DFT results

SnGeSb₂Te₅ (space group Cm, monoclinic) (+1% equibiaxial strain in (010)) was studied in PET-OMat-S (machine-learned potential), where its energy difference ΔE with respect to the unstrained lattice equals 1.191 meV atom⁻¹ and its half-trace of the in-plane stress tensor (compression negative) equals 0.551 GPa. Ag₅InSn₂ (space group Pmm2, orthorhombic) (+2.4% equibiaxial strain in (010)) was studied in r²SCAN, where its V/N equals 20.4 Å3/atom. Within PET-MAD-S 1.6 (machine-learned potential), AgLi₂F₃ (space group I4/mmm, tetragonal) is found to have a softest optical mode frequency at q = 0 (negative if unstable) of -199.8 1/cm. Within PET-OMat-S (machine-learned potential), Nb₂WHfO₈ (space group C2/m, monoclinic) (remark: without LO-TO splitting) is found to have a highest Γ-point phonon frequency of 734 1/cm. Within PBE, ZnS (space group P3m1, trigonal) is found to have a V/N of 20.2 Å3/atom. When ZnS (10-layer polytype, P63mc) is measured, the volume is 19.76 Å³/atom (diffraction). Nb₃Te₄ (space group P6₃/m, hexagonal) (uniaxial [1-100] strain of -1%) was studied in PBE, where its V/N equals 26.4 Å3/atom. Measurements on unstrained Nb3Te4 (P63/m) find a volume of 25.69 Å³/atom (diffraction). Within MACE-MPA-0 (machine-learned potential), HfZrTiN3 (space group P-3m1) (P-3m1 order with 33% unlike pairs) is found to have a formation energy of -1.76 eV/atom. Within PET-OMat-S (machine-learned potential), TaVS5 (space group I4mm) is found to have a formation energy of -0.40 eV/atom. Within GFN1-xTB (tight binding), zinc-blende InP (space group F-43m, cubic) (sheared by +1.2% between the [110] and [001] axes) (remark: without LO-TO splitting) is found to have a highest Γ-point phonon frequency of 334 1/cm. In the lab, unstrained InP (zinc blende (B3), F-43m) shows a highest zone-centre phonon of 306.9 cm⁻¹ (confocal micro-Raman). ordered Ge₀.₂₅Si₀.₇₅ (space group Cm, monoclinic) was studied in SCAN, where its average electron effective mass equals 0.25 mₑ. Within PBE+D3(BJ), TaWSe₄ (space group Pmmn, orthorhombic) (uniaxial [001] strain of -1%) is found to have an average DOS within approximately ±0.4 eV of the Fermi level of 0.449 states/eV per atom, an energy difference ΔE with respect to the unstrained lattice of 0.966 meV atom⁻¹ and a longitudinal stress in uniaxial tension (+) or compression (−) of -1.656 GPa. Cs₂O (space group R-3m, rhombohedral) (uniaxial [1-100] strain of -3%) was studied in PBE, where its energy difference ΔE with respect to the unstrained lattice equals 2.029 meV atom⁻¹ and its longitudinal stress in uniaxial tension (+) or compression (−) equals -0.521 GPa. An ultrathin sheet of BiSbTe₂Se was studied in PBE (remark: doubtful), where its electron affinity equals 4.87 eV. GeSi₂O₆ (space group C222, orthorhombic) (+1% equibiaxial strain in (010)) was studied in r²SCAN, where its calculated smallest direct gap equals 5.359 eV. Pd6GeSi2 (space group P-6) (-2.25% uniaxial strain along [0001]) was studied in MS2, where its calculated energy band gap equals 0.00 eV. InScO₃ (space group P3m1, trigonal) was studied in LDA, where its V/N equals 11.3 Å3/atom. rhombohedral perovskite LaGaO₃ (+1.5% equibiaxial strain in (0001)) was studied in PBEsol, where its lattice constant a equals 5.609 angstrom, its unit cell dimension c equals 13.14 angstrom, its ρ_calc equals 7.140 g cm⁻³, its mean nearest-neighbour distance equals 2.078 angstrom, its minimum distance from Ga to its nearest neighbors equals 1.994 angstrom and its largest Ga–ligand distance in the first coordination shell equals 1.994 angstrom. Experiment gives unstrained LaGaO3 (high-temperature, LaAlO3 type, R-3c) a = 5.579, c = 13.54 Å (high-temperature phase, hexagonal axes). Experiment gives unstrained LaGaO3 (perovskite, Pnma) a density of 7.208 g/cm³ (from unit-cell volume). Ti6CN5 (space group P2/m) was studied in r²SCAN, where its average DOS within approximately ±0.4 eV of the Fermi level equals 0.383 states/eV per atom. Within rVV10, BiCl (space group C2/m) is found to have a V/N of 31.8 Å3/atom. GaAl₂P₃ (space group P3m1, trigonal) was studied in GLLB-SC, where its directionally averaged hole effective mass (harmonic mean) equals 0.324 mₑ. maldonite (Au₂Bi) was studied in r²SCAN, where its average DOS within approximately ±0.2 eV of the Fermi level equals 0.223 states/eV per atom. Within PBE, CuPt-ordered InGaP2 (space group R3m) is found to have a V/N of 23.6 Å3/atom. ordered Ge₀.₂₅Sn₀.₃₇₅Si₀.₃₇₅ (space group R3m, rhombohedral) (under an applied pressure of 1 GPa) was studied in PBEsol, where its V/N equals 25.5 Å3/atom. Ta₂WCN₂ (space group Pm, monoclinic) was studied in PET-OMat-S (machine-learned potential), where its formation energy equals -0.62 eV/atom.